[PBEsol] Sc3In2N5 [Immm], (010) surface, 9.1 Å film: surface energy = 1.10 J/m^2
[PBEsol] fcc Sn: DOS within ~0.2 eV of EF = 0.528 states/eV per atom, mean Fermi velocity ⟨vF⟩ = 15.11 10⁵ m/s
[HSE06@PBE] GeBi₂Te₄, point defect V_Te⁰ (next to 3 Bi) in a sheet, 28-atom cell: calculated maximum bandgap in the neighbourhood of the Fermi energy = 0.538 eV, calculated energy gap between occupied and unoccupied states = 0.538 eV
[r2SCAN+D3(BJ)] delta-GaSe, free-standing 2D crystal, 2 layers: energy of cleavage = 0.26 J/m^2
[revPBE] monoclinic W₃S₅Te [No. 8], free-standing 2D crystal, 1 layer: calculated smallest direct gap = 1.849 eV
[PBEsol] hexagonal W₂MoN₃ [No. 187], point defect O_N (next to 6 W), under +2% of biaxial strain in the (0001) plane, 1 in 12: substitution energy = 0.18 eV
[r²SCAN] Na3Cl2Br [I4/mmm], (110) surface, 11.4 Å film: ionization potential = 6.84 eV
[LDA] BiSbSeTe₂, free-standing 2D crystal: ionization potential = 5.43 eV
[LDA] polar orthorhombic ZrO₂ (remark: doubtful: it includes the strain energy of another functional's geometry): E_form = -3.88 eV/atom; vs experiment: ZrO2 (phase not stated): formation enthalpy = -1101 kJ/mol (298 K)
[PBEsol] trigonal CdZnSeTe [No. 156], point defect V_Te⁰, 36-atom cell: mean outward NN displacement Δr around the defect = -0.149 Å, maximum displacement of a host atom from its unrelaxed position = 1.149 Å
[HSE06@PBE] ZrSiN2F2, (010) film, about 7 Å thick (on the ordered crystal's own axes), with Cl for the outermost F: ionization potential = 6.74 eV
[HSE06@PBE] orthorhombic Ga₂PAs [No. 31], (100) slab, 5.9 Å film: calculated smallest direct gap = 2.043 eV; vs experiment: GaP0.5As0.5 (alloy, F-43m): smallest direct gap = 2.04 eV (polycrystal, 1e+17 carriers per cm³, 300 K, electroreflectance)
[SevenNet-l3i5 (machine-learned potential)] AlIn2GaTe3Se [Immm]: VRH shear modulus G = 18.85 GPa, Young's modulus (Voigt–Reuss–Hill average) = 48.45 GPa, maximum phonon frequency at Γ (simulation cell) = 235.1 1/cm, Poisson's ratio (Hill) = 0.285, aggregate compressional wave velocity VP = 3.269 km/s, polycrystalline shear wave velocity = 1.792 km/s
[PET-OMat-S (machine-learned potential)] Cs2ClBr [P4/mmm], neutral Br vacancy, 32-atom cell, from the pure elements: defect formation energy = 3.73 eV
[r²SCAN] cubic AlAg₃ [No. 221]: calculated band-gap energy = 0.00 eV
[PBE] FeSi-type PtAl, (001) slab, 4.9 Å film: work function φ = 4.69 eV
[PBEsol] monoclinic AlTaO₄ [No. 15], (010) slab, 5.0 Å film: conduction band minimum below the vacuum level = 3.68 eV
[PBEsol] trigonal InGaAsSb [No. 156]: DOS within ~0.2 eV of EF = 0.105 states/eV per atom
[rev-vdW-DF2] TiMoAl6 [C2/m]: DOS within ~0.2 eV of EF = 0.243 states/eV per atom
[PBEsol] InAl2As3 [P3m1]: length of lattice vector a = 4.111 Å, c = 10.08 Å, mass per unit volume = 4.428 g cm⁻³, mean NN distance = 2.482 Å, minimum atomic pair distance r_min = 2.445 Å
[r2SCAN+rVV10] rhombohedral MgSnSb₂ [No. 160], point defect V_Sn⁰, 28-atom cell, from the pure elements (remark: doubtful: it includes the strain energy of another functional's geometry): defect formation energy = 1.69 eV
[PBE] rock-salt TlBr, (001) slab, 16.9 Å film: mean NN distance = 3.279 Å, height difference between the highest and lowest nuclei in the film = 13.40 Å, minimum atomic pair distance r_min = 3.246 Å
[LDA] hexagonal NaLaNi₄Si₂ [No. 187]: DOS within ~0.4 eV of EF = 0.649 states/eV per atom
[PBE] cubic CuNi₃Al₄ [No. 229]: E_form = -0.56 eV/atom
[PBE] cubic SrF2 [Fm-3m], (311) surface, 8.8 Å film: surface energy = 0.85 J/m^2; vs experiment: SrF2 (fluorite, Fm-3m): surface energy = 0.42 J/m² (controlled cleavage)
[SevenNet-0 (machine-learned potential)] α-quartz GeO2 [P3121]: E_form = -1.67 eV/atom; vs experiment: formation enthalpy = -1.9 eV/atom (298 K, thermochemical tables)
[PBEsol] cubic MgAl₂S₄ [No. 227]: E_form = -1.23 eV/atom
[BLYP] triclinic Si₅C₄Ge [No. 1]: DOS within ~0.4 eV of EF = 0.101 states/eV per atom
[LDA] tetragonal Zn₅S₄Te [No. 119] (remark: without LO-TO splitting): highest Γ-point phonon frequency = 327 1/cm
[PET-OMAD-S (machine-learned potential)] orthorhombic ZrTaSiGe [No. 47]: V/N = 17.0 Å3/atom
[PBEsol] tetragonal MnFeAl₂Sn₂ [No. 115], (001) slab, 17.9 Å film: mean NN distance = 2.555 Å, height difference between the highest and lowest nuclei in the film = 15.84 Å, minimum atomic pair distance r_min = 2.429 Å
[PBE] L10 MnGa, (110) slab, 15.3 Å film: work function φ = 4.55 eV